Calculations on cubic perovskite CaCoO3 (at 8 GPa) with GGA-PBEsol (remark: doubtful) yield a net magnetic moment of 0.48 μB per atom.

Calculations on In4AlP5 (R3m) with r²SCAN+D3(BJ) yield a calculated band gap of 1.46 eV. In experiments on Al0.2In0.8P (P63mc), the band gap is 1.8 eV (nanostructure, 300 K, broad cathodoluminescence peak assigned to the shell).

With GGA-PBEsol, we obtain for zircon-type scandium phosphate (+1.5% uniaxial strain along [110], other dimensions held) a mean distance to the nearest neighbour of 1.652 Å, a shortest distance from O to its first shell of neighbours of 1.548 Å and a longest distance from O to its first shell of neighbours of 1.548 Å.

With BLYP, we obtain for Fe4CoPt5 (P4/mmm) (-2.25% uniaxial strain along [100]) a density of states within about 0.2 eV of the Fermi level of 0.721 states/eV per atom, a spin polarisation near the Fermi level of -40.66 % and a largest spin moment on one atom of 2.780 μB.

With GGA-PBEsol, we obtain for GaF3 (gallium fluoride) (R-3c) a calculated smallest direct gap of 4.576 eV. In the lab, it shows a band gap of 9.8 eV.

Calculations on a two-dimensional crystal of Mo2SeS3 (-0.8% biaxial strain in its plane) with DFT-LDA (remark: doubtful) yield an ionization potential of 5.75 eV.

Calculations on Ti2NbHfSi4 (Pmmm) with TPSS (remark: doubtful: the average over energy may be far from the value at the Fermi level itself, and can even change the other way) yield a density of states within about 0.2 eV of the Fermi level of 0.569 states/eV per atom.

With GGA-PBEsol, we obtain for FeNiH4 (Cmmm) a calculated band gap of 0.00 eV.

With GGA-PBEsol, we obtain for Cd2SSe (R3m) (-3% biaxial strain in the (0001) plane) a lowest optical phonon at the zone centre (negative if imaginary) of 34.39 cm⁻¹.

With GFN1-xTB (tight binding), we obtain for TiO2 (titanium dioxide) (P42/nmc) (at 8 GPa) (remark: doubtful: it relaxed to a cell whose proportions differ from the given one's by over 8%) a lowest optical phonon at the zone centre (negative if imaginary) of 140.6 cm⁻¹.

With GW (G0W0 from PBEsol), we obtain for Ge2Si (Imm2) (at 4 GPa) a calculated band gap of 0.88 eV.

Calculations on Cu2CdSnO4 (I4mm) (at 5 GPa) with r²SCAN+D3(BJ) yield a calculated band gap of 0.00 eV.

With GGA-PBEsol, we obtain for CdSe (Fm-3m) (+2.4% uniaxial strain along [111]) a volume of 22.7 Å³ per atom. Experimentally, unstrained CdSe (P63mc) has a volume of 28.05 Å³/atom (diffraction).

Calculations on ScAlN2 (C2/m) with SCAN yield a calculated smallest direct gap of 2.940 eV.

Calculations on FeWSn2 (P21) (+2.4% biaxial strain in the (010) plane) with GGA-PBE yield a longest distance from W to its first shell of neighbours of 3.107 Å and a strain normal to the (010) plane of -1.837 %.

Calculations on Ni2GeSi (P21) with PET-OMat-S (machine-learned potential) yield a shear modulus (Hill average) of 32.80 GPa and a Young's modulus (Hill average) of 91.46 GPa.